Simulation summary

GGA-PBEsol run on Fe1 O6 Pb2 Ta1 (Fm-3m) (remark: not the ground state) finished: maximum atom-resolved spin moment = 3.841 μ_B; vs measured: Fe1 O6 Pb2 Ta1 (alloy, R3m): ordered moment = 3.08 μB (for Fe, 10 K, neutron powder diffraction)
WC run on Cr1 La1 O3 (Pm-3m) (remark: not the ground state) finished: maximum atom-resolved spin moment = 2.200 μ_B; vs measured: Cr1 La1 O3 (Pnma): ordered moment = 2.49 μB (powder, for Cr, neutron diffraction)
vdW-DF-cx run on F6 Hg1 Mn1 Rb2 (Fm-3m) finished: maximum atom-resolved spin moment = 4.209 μ_B
GGA-PBE run on Ni1 P1 S3 (C2/m) finished: maximum atom-resolved spin moment = 1.105 μ_B; vs measured: ordered moment = 1.05 μB (monoclinic layered honeycomb, for Ni, quoted from earlier experiment)
GGA-PBE run on scheelite-type KRuO4, biaxially strained by +4.5% in the (110) plane, cell otherwise fixed finished: maximum atom-resolved spin moment = 0.469 μ_B; vs measured: KRuO4 (I41/a): ordered moment = 0.57 μB (for Ru, estimated from a single weak magnetic reflection, at 3.5 K, by neutron diffraction, on a powder)
HSE03 run on Mg3 Mn1 O6 Zn2 (P3m1) (remark: not the ground state) finished: maximum atom-resolved spin moment = 4.008 μ_B
r2SCAN meta-GGA run on Br1 Cl1 Co1, two-dimensional crystal finished: maximum atom-resolved spin moment = 2.581 μ_B
GGA-PBEsol run on Mn2HfTiO6 (R3) finished: maximum atom-resolved spin moment = 4.923 μ_B
r2SCAN meta-GGA run on quadruple perovskite CaCu3Cr4O12 finished: maximum atom-resolved spin moment = 2.570 μ_B
DFT-LDA run on K2 Mn2 O3 (P2_1/c) finished: maximum atom-resolved spin moment = 4.707 μ_B
r2SCAN meta-GGA run on Cd2 O4 V1 (P4_322) finished: maximum atom-resolved spin moment = 1.000 μ_B
GGA-PBE run on Ta6Co6Ni (R-3m) finished: maximum atom-resolved spin moment = 0.000 μ_B
r2SCAN meta-GGA run on Ca3 Mn2 O8 Ti1 (P1) finished: maximum atom-resolved spin moment = 3.720 μ_B
PBE+U run on Fe1 Ni1 O5 Rb6 (Cm) finished: maximum atom-resolved spin moment = 3.650 μ_B
revPBE run on Mn1 Se1 (I-4m2) finished: maximum atom-resolved spin moment = 4.091 μ_B
RPBE run on Se1 V1 (Cmcm), +0.75% shear deformation between [010] and [001] finished: maximum atom-resolved spin moment = 2.220 μ_B